First-principles data

WC run on HfZrO3Te, V_{Hf}^{×} center in a sheet, supercell size: 24 atoms (remark: doubtful) finished: WF = 5.22 eV
PBE run on MgCu2ZrC2 (P4/mmm), V_{Cu}^{×} center, supercell size: 24 atoms finished: average displacement of first-nearest-neighbor atoms away from the defect site = 0.006 Å, largest host-atom relaxation distance = 0.094 Å
HSE06 run on HfPtS4 (P2/m), 2D sheet, 1 ML (remark: doubtful: the cells may differ in a second way, such as a distortion that only some of them made, so their differences needn't come from the stated change) finished: VBM depth below vacuum = 6.51 eV
LDA run on orthorhombic GeS (Pnma), 2D sheet, thickness of 4 layers finished: calculated bandgap = 0.91 eV [measured: GeS (Pnma): band gap 1.6 eV (nanostructure, 60 layers, absorption edge)]